| compound | space group | functional | cell volume per atom [Å³ per atom] | experiment |
|---|---|---|---|---|
| Cs₅Ga₃Se₇ | C2/m, monoclinic | r²SCAN+rVV10 | 35.3 | volume 35.97 Å³/atom (diffraction) |